Computed values

HSE06@PBE predicts that NaHF2 [#166] (-3.6% uniaxial strain along [0001]) has a computed minimum direct energy gap of 8.979 eV.
PET-MAD-S 1.6 (machine-learned potential) gives intermetallic MgAg2 [#71] (remark: without LO-TO splitting) a maximum zone-center phonon frequency (no LO-TO splitting) of 214 cm^-1.
PBE gives CrPtTe4 [P2/m] (at 4 GPa) a magnetization M of 0.5 μB/atom.
AM05 gives indium gallium antimonide (In2GaSb3) [#44] (+3.6% uniaxial strain along [100]) (remark: doubtful) an E_strain of 7.199 meV atom⁻¹.
LDA gives Sn2CSi5 [#35] (-3% uniaxial strain along [100]) an atomic volume of 20 Å³/atom.
PBE gives Ni3PSn2Cl [#160] (+2% uniaxial strain along [11-20], other dimensions held) an average nearest-neighbor distance of 2.335 angstrom, a shortest Sn–neighbor distance in the first coordination shell of 2.654 angstrom and a maximum first-shell bond length around tin of 3.322 angstrom.
PBEsol predicts that magnesium copper zinc sulfide (Mg2CuZnS4) [#99] has a ρ of 3.930 g/cm³, an average nearest-neighbor distance of 2.457 angstrom, a unit cell dimension a of 3.579 angstrom, a length of lattice vector c of 10.09 angstrom and an avg. NN distance at the Cu site (6 neighbors) of 2.496 angstrom.
rSCAN predicts that TaSi4C5 [#44] has a computed energy band gap of 0.0 eV.
PBE+U gives thallium iron chromium fluoride (Tl2FeCrF7) [#74] an atomic volume of 17 Å³/atom.
PET-OMAD-S (machine-learned potential) gives WTaSeTe3 [#6] (remark: doubtful: it includes the strain energy of another functional's geometry) a formation enthalpy of -0.3 eV per atom.
optB88-vdW gives gallium aluminum phosphide (GaAlP2) [#115] a S-wave velocity of the polycrystalline material of 3.979 km s⁻¹ and an elastic Debye temperature θD of 476.9 K.
PBEsol predicts that Hf2TiVO8 [P-42m] (on the lattice of Hf2ZrTiO8) has a magnetization M of 0.1 μB/atom.
r2SCAN gives a 2D slab of vanadium selenide (VSe2) (remark: doubtful) a magnetization M of 0.4 μB/atom.
SevenNet-0+D3(BJ) (machine-learned potential) gives γ-InSe [#160] (-2% uniaxial strain along [0001]) a minimum optical phonon frequency ω_min at the Γ point (imaginary modes negative) of 16.89 cm^-1.
PBEsol predicts that In3GaP3Sb [#25] has an atomic volume of 26 Å³/atom.
r2SCAN+D3(BJ) predicts that Hf2S2SeTe [Cm] (+2.25% shear strain between [010] and [100]) (remark: doubtful: the cells may differ in a second way, such as a distortion that only some of them made, so their differences needn't come from the stated change) has a density of electronic states g(E) within roughly 0.4 eV on either side of the Fermi level of 0.136 states/eV per atom, an E_strain of 0.088 meV atom⁻¹ and a shear stress τ of 0.291 GPa.
PET-MAD-S 1.6 (machine-learned potential) gives InGaPAs [#156] an atomic volume of 24 Å³/atom.
PBE gives marcasite-type RuAs2 (+2% biaxial strain in the (001) plane) an electron effective mass of 0.72 m0.
PBEsol gives Cd2AsI [#166] a density of electronic states g(E) within roughly 0.2 eV on either side of the Fermi level of 0.236 states/eV per atom and an average Fermi velocity of 6.330 10⁵ m/s.
In the lab, BAs (cubic (zinc blende), F-43m) shows a band gap of 1.82 eV (single crystal, 300 K, UV-visible absorption). MS2 predicts that wurtzite BAs has a computed energy band gap of 1.5 eV.
Experimentally, unstrained InAs (F-43m) has a density of 5.5 g/cm³ (solid at its melting point). PBEsol gives zinc blende InAs (+1% uniaxial strain along [001]) a ρ of 5.572 g/cm³, an average nearest-neighbor distance of 2.638 angstrom, a shortest As–neighbor distance in the first coordination shell of 2.638 angstrom, a maximum first-shell bond length around arsenic of 2.638 angstrom and a mean lateral strain ε_lat of -0.361 %.
As measured, RuO2 (tetragonal, P42/mnm) has a formation enthalpy of -1.054 eV/atom (298 K). WC gives pyrite-type RuO2 (remark: doubtful: it includes the strain energy of another functional's geometry) a formation enthalpy of -1.1 eV per atom.
PBE gives lithium silver arsenide (Li2AgAs) [#63] a bulk modulus K of 37 GPa.
r2SCAN predicts that Mg3Na2P2S [#123] has a formation enthalpy of -0.7 eV per atom.
MS2 predicts that PbSi3C2Ge2 [#38] (at 10 GPa) has a density of electronic states g(E) within roughly 0.2 eV on either side of the Fermi level of 0.209 states/eV per atom.
SevenNet-0 (machine-learned potential) gives Sb2POF [#129] a minimum optical phonon frequency ω_min at the Γ point (imaginary modes negative) of -87.85 cm^-1.
PBEsol predicts that mercury lead sulfide (HgPbS2) [#123] has an elastic Debye temperature θD of 201.6 K.
PET-OMat-S (machine-learned potential) predicts that ScGeSbS4 [Cmme] has an atomic volume of 22 Å³/atom.
GLLB-SC predicts that HfTi3O8 [P2] (+3% biaxial strain in the (001) plane) has a direction-averaged hole mass mh (harmonic mean) of 1.861 m0.
r2SCAN gives Nd2O2Se [P-3m1] (+1% biaxial strain in the (0001) plane) a maximum local spin moment of 2.679 Bohr magnetons.
As measured, Si3N4 (P63/m) at ambient pressure has a volume of 10.39 Å³/atom (200 K, diffraction). PBEsol predicts that beta-Si3N4 (at 10 GPa) has an atomic volume of 10 Å³/atom.
LAK predicts that nickel ruthenium silicide (NiRu3Si8) [#221] has a formation enthalpy of -0.2 eV per atom.